First-principles data

Compound, Space group, Case, Theory, Result, lab value
InCsBr3, R-3, "Ge incorporated on the In sublattice (site 1 of 2), 1 in 6", r²SCAN, unit cell dimension a 8.046 Å; c-axis length 19.78 Å; average distance from the impurity site to the 6 nearest atoms 2.745 Å; relative variation of the volume per atom -3.243 %, -
NiPt4Co4, I4/mmm, "Ag incorporated on the Pt sublattice, 1 in 12", GGA-PBEsol, unit cell dimension a 7.937 Å; c-axis length 3.638 Å; average distance from the impurity site to the 12 nearest atoms 2.665 Å; relative variation of the volume per atom 0.395 %, -
CuNiLa2Ge2, P-6m2, "Zr incorporated on the La sublattice, 1 in 8", r²SCAN, unit cell dimension a 4.192 Å; c-axis length 8.265 Å; average distance from the impurity site to the 12 nearest atoms 3.090 Å; relative variation of the volume per atom -3.416 %, -
filled beta-Mn-type Pd2Mo3N, -, "O incorporated on the N sublattice, 1 in 4", r²SCAN, unit cell dimension a 6.829 Å; average distance from the impurity site to the 6 nearest atoms 2.185 Å; relative variation of the volume per atom 0.236 %, -
Ni10LaSr, Pmmm, "Ag incorporated on the Ni sublattice (site 3 of 5), 1 in 20", GGA-PBEsol, unit cell dimension a 3.935 Å; cell length b 4.992 Å; c-axis length 8.604 Å; average distance from the impurity site to the 6 nearest atoms 2.522 Å; relative variation of the volume per atom 2.491 %, -
Li2NaAsO4, Pmn2_1, -, HSE, unit cell dimension a 6.941 Å; cell length b 5.246 Å; c-axis length 5.064 Å; mass density 3.166 g/cm3; ⟨d_NN⟩ 1.826 Å; shortest interatomic distance 1.684 Å, -
CrTi4CN4, R3m, -, r²SCAN, unit cell dimension a 3.002 Å; c-axis length 36.52 Å, -
GaAu2Mg, P6_3/mmc, -, r²SCAN, unit cell dimension a 4.381 Å; c-axis length 8.701 Å; mass density 11.20 g/cm3; ⟨d_NN⟩ 2.708 Å; shortest interatomic distance 2.648 Å, "a = 4.402, c = 8.54 Å (297 K, X-ray diffraction)"